We ran PBEsol+D3 on nitrate of potash-IV (010) (t_film = 7.9 Å) and found that its ionization potential is 5.8 eV.
When MoPt2 [Immm] is calculated with DFT-PBE, the density of states within about 0.2 eV of the Fermi level is 0.592 states/eV per atom and the mean Fermi velocity is 5.455 10⁵ m/s.
When a neutral Pt-on-Ni antisite in L10 NiPt [P4/mmm] (32-atom cell) is calculated with DFT-PBEsol (remark: doubtful), the net spin moment of the cell is 15.86 μB.
We ran DFT-PBE on zinc blende SnGe (110) (6.6 Å slab, dangling bonds saturated with H) and found that its distance between the film's outermost nuclei other than H is 4.291 Å and its shortest distance between two atoms other than H is 2.657 Å.
When a substitutional fluorine impurity at the oxygen site (2-fold site) in InVO3 [R32] (4.17% F-doped) is calculated with DFT-PBE, the density of states within about 0.4 eV of the Fermi level is 0.443 states/eV per atom, the spin polarisation near the Fermi level is 95.74 %, the net spin moment of the cell is 16.95 μB and the largest spin moment on one atom is 1.611 μB.
We ran LDA+U on BaSrCoMnO5 [Pmmm] and found that its density of states within about 0.4 eV of the Fermi level is 0.143 states/eV per atom, its spin polarisation near the Fermi level is 33.36 % and its largest spin moment on one atom is 3.557 μB.
We ran HSE06@PBE on an atomically thin sheet of 2H-stannic sulfide (4-layer) and found that its ionization potential is 7.3 eV. In the lab, SnS2 (P-3m1) shows an ionisation energy of 6.44 eV (single crystal, 300 K, slight surface contamination, possible band bending, XPS).
We ran PET-OMAD-S (machine-learned potential) on WMo6 [C2/m] (remark: without LO-TO splitting) and found that its highest zone-center phonon is 250 cm-1.
When TiNb5CrWC4 [Pm] is calculated with DFT-r2SCAN (remark: doubtful: it includes the strain energy of another functional's geometry), the energy of mixing from TiNb5W2C4 and TiNb5Cr2C4 in the Pm structure is 8.925 meV/atom.
We ran DFT-PBE on the (101) surface of ThCr2Si2-type BaRu2As2 [I4/mmm] (11.9 Å film) and found that its density of states within about 0.2 eV of the Fermi level is 0.679 states/eV per atom.
When Pb3S2Se [Immm] is calculated with DFT-HSE06, the calculated band gap is 0.7 eV.
We ran r2SCAN+D3(BJ) on the (10-11) surface of BaGe3 [P63/mmc] (11.5 Å film) and found that its density of states within about 0.2 eV of the Fermi level is 0.228 states/eV per atom.
When an atomically thin sheet of BiSbTe3 [P21/m] (number of layers: 1) is calculated with PBE+D3(BJ), the electron affinity is 4.2 eV.
We ran revTPSS on Ge2SeTe [P21/m] (remark: doubtful: it includes the strain energy of another functional's geometry) and found that its formation energy is -0.2 eV/atom.
When an atomically thin sheet of InSbSTe2 is calculated with PBEsol+D3, the calculated band gap is 0.5 eV.
When GeSi2N4 [P21/m] is calculated with PET-OMat-S (machine-learned potential), the volume is 11 Å³/atom.
We ran PET-OMAD-S (machine-learned potential) on α-germanium(II) telluride and found that its volume is 26 Å³/atom. Experimentally, GeTe (Fm-3m) has a volume of 27.16 Å³/atom (diffraction).
We ran DFT-PBE on AuGaGeTe2Se2 [C2] and found that its volume is 29 Å³/atom.
When rhombohedral perovskite lanthanum aluminium oxide (11-20) (t_film = 10.8 Å) is calculated with DFT-PBE, the mean distance to the nearest neighbour is 1.985 Å, the distance between the film's outermost nuclei is 10.12 Å and the shortest distance between two atoms is 1.825 Å.
When a neutral N vacancy (site 1 of 5) in Al6N5P [P3m1] (36-atom cell, from the pure elements) is calculated with DFT-r2SCAN (remark: doubtful: it includes the strain energy of another functional's geometry), the formation energy is 6.1 eV.
We ran DFT-PBEsol on a neutral Cu interstitial in MgZn5O6 [P3m1] (36-atom cell) and found that its calculated widest gap near the Fermi level is 0.915 eV and its calculated gap between filled and empty levels is 0.000 eV.
When antimony(III) bromide [C2/m] is calculated with HSE06@PBE, the calculated smallest direct gap is 2.870 eV.
We ran DFT-PBEsol on Cd4SnSiO8 [F-43m] and found that its volume is 13 Å³/atom.
When Fe3CuCo4Mn4Ni4 [I4mm] is calculated with DFT-PBE, the volume is 12 Å³/atom.